[hybrid DFT (HSE06)] mercuric sulfate (F-43m, #216): calculated Eg = 3.40 eV [measured: HgSO4 (Pmn21): band gap 4.13 eV (298 K, UV-Vis-NIR transmittance)]
[r2SCANh] Ti3ZrO8 (C222, #21), +1.5% uniaxial strain along [010], other dimensions held: calculated Eg = 3.48 eV
[DFT (PBE)] TiZrS2Se2, isolated sheet, +1% uniaxial strain along a shortest lattice vector (remark: doubtful: so small a gap may close between the k-points): calculated Eg = 0.09 eV
[PBE0@PBE] quartz-type aluminium arsenate: calculated Eg = 6.78 eV
[LDA (VWN)] rock-salt titanium monocarbide: calculated Eg = 0.00 eV
[DFT (PBEsol)] Ge2SnSiO8 (P1, #1): calculated Eg = 3.35 eV
[hybrid DFT (HSE06)] Ti2PbBaO6 (Amm2, #38), at 6 GPa: calculated Eg = 3.23 eV
[DFT (r2SCAN)] Mn3NiLi2O8 (R-3m, #166) (remark: not the ground state): calculated Eg = 0.73 eV